DFT results

Formula  Space group  Case  Functional  Remark  Result  measured
LaMn₂Si₂  I4/mmm, tetragonal  -  DFT (r2SCAN)  doubtful  largest on-site spin moment 2.508 μB  ordered moment = 2.74 μB (for Mn, 4.2 K, neutron powder diffraction)
Y3ZnGa3Ge2  P-62m  -  DFT (r2SCAN)  -  ρab (phonon-limited, 300 K) 57.47 μΩ·cm; phonon contribution to the c-axis resistivity at 300 K 53.51 μΩ·cm; electron-phonon coupling strength λ 0.396; electron mean free path at 300 K 5.641 nm  -
In₃AlP₃Sb  Pmm2, orthorhombic  +2% isotropic strain within the (100) plane  PET-OMat-S+D3(BJ) (machine-learned potential)  -  frequency of the lowest Γ-point optical mode (negative values denote imaginary frequencies) 58.92 cm-1  -
LaAg₅F₈  I-4m2, tetragonal  -  PET-MAD-S 1.6 (machine-learned potential)  -  elastic stiffness coefficient c44 3.42 GPa; Poisson's ratio (Voigt–Reuss–Hill average) 0.447; vL (polycrystal) 3.512 km s⁻¹; polycrystalline shear wave velocity 1.091 km s⁻¹; ΘD (elastic) 149.1 K  -
CoNi7  Cmmm  -  DFT (r2SCAN)  doubtful: the run may have ended in a false, metastable or unconverged electronic or spin state  formation energy 0.04 eV/atom  -
BeCdSe₂  Pmn2₁, orthorhombic  -  r2SCAN+D3(BJ)-ATM  -  effective mass of electrons 0.19 m₀  -
RbTlPdF₃Br  Pm, monoclinic  -1% isotropic strain within the (001) plane  hybrid DFT (HSE06)  -  calculated band-gap energy 2.88 eV  -
SnSi2Ge3  I-4m2  -  PET-OMat-S (machine-learned potential)  -  K0 60 GPa  -
Cu₂TeI₆  R-3, rhombohedral  -  rVV10  -  frequency of the lowest Γ-point optical mode (negative values denote imaginary frequencies) 32.48 cm-1  -
ZnSc₂HfO₆  R-3, rhombohedral  -  QSGW  -  calculated Eg (direct) 7.481 eV  -
KScTe₂  R3m, rhombohedral  -  M06  -  calculated band-gap energy 2.31 eV  -
NbSiP  P4/nmm, tetragonal  +1.5% [001]/[110] shear strain  DFT (r2SCAN)  -  frequency of the lowest Γ-point optical mode (negative values denote imaginary frequencies) 113.8 cm-1  -